DFT results

Task: estimate the PBE result for hexagonal diamond Sn (P63/mmc).
Answer: V/N 36.7 Å³ per atom
As measured, Sn (I41/amd) has a volume of 27.05 Å³/atom (diffraction).

Q: What does PBEsol give for zinc-blende CdTe (F-43m) (+3% biaxial strain in the (001) plane, other dimensions held)?
A: The lowest optical-branch frequency at the BZ center (negative for an imaginary mode) is 126.0 cm-1.

Task: estimate the r2SCAN result for MgPd3 (I4/mmm).
Answer: calculated VBM–CBM gap 0.00 eV

Task: estimate the LDA result for gamma-titanium aluminide (P4/mmm) (at a pressure of 6 GPa).
Answer: DOS near EF (about ±0.2 eV) 0.879 states/eV per atom and mean Fermi speed 3.773 10⁵ m/s

Task: estimate the PW91+SOC result for MoAg (Pmma).
Answer: DOS near EF (about ±0.2 eV) 0.808 states/eV per atom and mean Fermi speed 3.844 10⁵ m/s

Task: estimate the PBEsol result for rocksalt scandium arsenide (Fm-3m).
Answer: incompressibility 93 GPa

Task: estimate the LDA result for ZnSiO3 (zinc metasilicate) (R-3c).
Answer: electron band mass 0.31 m₀

Q: What does LDA give for MoB2 (P6/mmm) (on the lattice of VB2)?
A: The DOS near EF (about ±0.2 eV) is 0.395 states/eV per atom and the mean Fermi speed is 7.587 10⁵ m/s.

Task: estimate the HSE06 result for CdSnSSe (R3m) (in the unit cell of PbSnSSe).
Answer: calculated VBM–CBM gap 0.89 eV

Q: What does LDA give for InGaAlP3 (P3m1) (ε_[0001] = +1.6%, uniaxial)?
A: The directional harmonic mean hole mass ⟨1/mh*⟩⁻¹ is 0.232 m₀, the total energy per atom referenced to zero strain is 2.408 meV/atom and the uniaxial stress (tension positive) is 2.275 GPa.

Task: estimate the PBEsol result for NaCl-type barium selenide (at a pressure of 1.5 GPa).
Answer: electron band mass 0.38 m₀

Q: What does r2SCAN give for SrSn2Sb2 (P-3m1) (on the lattice of SrZn2Sb2)?
A: The DOS near EF (about ±0.2 eV) is 0.336 states/eV per atom.

Q: What does PBE give for rock-salt SrTe (Fm-3m) (+2.4% biaxial strain in the (110) plane)?
A: The directional harmonic mean hole mass ⟨1/mh*⟩⁻¹ is 0.354 m₀, the total energy per atom referenced to zero strain is 8.178 meV/atom and the half-trace of the in-plane stress tensor (compression negative) is 1.421 GPa.

Task: estimate the PBEsol result for AlSb (aluminum antimonide) (at a pressure of 8 GPa).
Answer: unit cell dimension a 5.922 Å, density 4.757 g/cm^3, nearest-neighbor distance averaged over all atoms 2.564 Å, shortest Al–X distance (X in the first shell) 2.564 Å, distance from aluminum to the furthest atom in its first coordination sphere 2.564 Å and volumetric strain -10.95 %
In experiments on AlSb (F-43m) at ambient pressure, a = 6.1 Å (298 K) and the density is 4.26 g/cm³ (300 K).

Q: What does r2SCAN+D3(BJ) give for ordered Sn0.5Ge0.5 (F-43m) ((001) in-plane biaxial strain of +1.6%)?
A: The V/N is 28.8 Å³ per atom.

Task: estimate the PBEsol result for Ag (silver) (at a pressure of 4.5 GPa) (remark: doubtful).
Answer: DOS near EF (about ±0.2 eV) 0.258 states/eV per atom

Q: What does LDA give for NaCl-type calcium sulfide ((001) in-plane biaxial strain of -0.75%)?
A: The V/N is 21.2 Å³ per atom.
Experimentally, unstrained CaS (Fm-3m) has a volume of 23.03 Å³/atom (diffraction).

Q: What does PET-OMAD-S (machine-learned potential) give for InAlSb2 (R3m)?
A: The C44 is 22.05 GPa, the VRH Poisson's ratio is 0.275, the empirical Vickers hardness estimate is 3.756 GPa, the longitudinal acoustic velocity (polycrystalline average) is 3.990 km/s, the isotropic aggregate VS is 2.222 km/s and the Debye temperature from elastic constants is 232.6 K.

Task: estimate the PET-OMAD-S (machine-learned potential) result for cubic zinc sulfide (ε_[111] = -1.6%, uniaxial).
Answer: κl,avg (300 K) 44.33 W/mK, κph(300 K) perpendicular to the c axis 45.56 W/mK, κL,c(300 K) 41.86 W/mK and Tr(κL)/3 at 300 K with zero isotopic mass variance 51.85 W/mK
Experiment gives ZnS (cubic, F-43m) a thermal conductivity of 27 W/(m K) (single crystal, undoped). Experiment gives unstrained ZnS (F-43m) a thermal conductivity of 27 W/(m K) (m-ZnS grade). Experiment gives unstrained ZnS (sphalerite, F-43m) a thermal conductivity of 26.6 W/(m K).

Q: What does PBEsol give for CaMg2As2 (P-3m1) (at a pressure of 3 GPa)?
A: The ε(0) is 14.6.

Task: estimate the PBEsol result for O3-sodium cobalt oxide (at a pressure of 5 GPa).
Answer: calculated direct gap Eg,dir 0.967 eV

Task: estimate the PBEsol result for Pt2Si (diplatinum silicide) (I4/mmm) ((001) in-plane biaxial strain of -3%).
Answer: basal-plane resistivity scaling figure of merit (ρ0λ) 13.14 10⁻¹⁶ Ω m², (ρλ)_c 6.443 10⁻¹⁶ Ω m², total energy per atom referenced to zero strain 33.35 meV/atom and half-trace of the in-plane stress tensor (compression negative) -11.73 GPa

Q: What does rev-vdW-DF2 give for B1 titanium carbide ((001) in-plane biaxial strain of +2.4%)?
A: The V/N is 10.5 Å³ per atom.
When unstrained TiC (Fm-3m) is measured, the volume is 10.13 Å³/atom (diffraction).

Q: What does PBEsol give for AlMo3 (P4/mmm) (remark: doubtful)?
A: The DOS near EF (about ±0.2 eV) is 0.871 states/eV per atom and the mean Fermi speed is 3.299 10⁵ m/s.

Task: estimate the r2SCAN result for GaAl2As2Sb (I-4m2).
Answer: directional harmonic mean hole mass ⟨1/mh*⟩⁻¹ 0.196 m₀

Q: What does GW (G₀W₀@PBE) give for NaCl (sodium chloride)?
A: The calculated direct gap Eg,dir is 8.130 eV.
Measurements on it find a band gap of 8.5 eV (NaCl structure, approximate value).

Task: estimate the PET-OMat-S+D3(BJ) (machine-learned potential) result for YScAl2N4 (P4mm).
Answer: heat of formation -1.51 eV per atom

Q: What does PET-OMat-S (machine-learned potential) give for Ti2GaC MAX phase (P6_3/mmc)?
A: The V/N is 13.8 Å³ per atom.

Task: estimate the PBE+D3(BJ) result for LaSi2Ge2 (P-3m1).
Answer: DOS near EF (about ±0.2 eV) 0.542 states/eV per atom

Q: What does r2SCAN give for BaGaGeH (P3m1)?
A: The heat of formation is -0.59 eV per atom.

Task: estimate the PBE result for InN (indium nitride).
Answer: V/N 16.3 Å³ per atom
Experiment gives it a volume of 15.39 Å³/atom (diffraction).

Task: estimate the PET-OMAD-S (machine-learned potential) result for MgZn2S3 (P3m1).
Answer: heat of formation -1.01 eV per atom